Calculated properties

Crystal & Symmetry & System & lab value & Method & Calculated band gap [eV] \\
\hline
BN & P$\bar{6}$m2 & (0001)-plane biaxial strain: +0.8% & unstrained BN (P-6m2): optical gap 6.04 eV (deep-UV cryogenic micro-photoluminescence of the exciton) & GFN1-xTB (tight binding) & 3.91 \\
MoSSe & - & 2D sheet, +2% in-plane biaxial strain & - & PBE0@PBE & 2.37 \\
CdZn$_2$Te$_3$ & P3m1 & -2% uniaxial strain parallel to [1$\bar{1}$00] & - & HSE06@PBE & 1.41 \\
ordered Cs$_{0.5}$Rb$_{0.5}$CuHfN$_2$ & I$\bar{4}$2m & (001)-plane biaxial strain: +1.5% & - & HSEsol & 1.04 \\
ordered Hg$_{0.5}$Zn$_{0.5}$Al$_3$ & P4/mmm & - & - & WC & 0.00 \\
cubic PbHfO$_3$ & - & - & PbHfO3 (perovskite, Pbam): band gap 3.4 eV (optical measurement) & HSEsol & 3.45 \\
cubic ZnSe & - & - & band gap 2.58 eV (sphalerite, at Γ) & PBE0@PBE & 3.18 \\
TaMo$_3$S$_8$ & P$\bar{6}$m2 & (0001)-plane biaxial strain: -1% & - & PBE+D3(BJ) & 0.00 \\
GaGeSbSe$_4$ & I$\bar{4}$m2 & - & - & r2SCAN+rVV10 & 0.00 \\
MgGeN2 & R3m & +0.75% biaxial strain in the (0001) plane & MgGeN2 (Pna21): band gap 4.28 eV (film, optical transmittance) & HSE06@PBE & 1.38 \\
LiLa2ZnTl2 & P-6m2 & - & - & PBE & 0.00 \\
NaBaTiBiO6 & F-43m & - & - & r2SCAN & 1.03 \\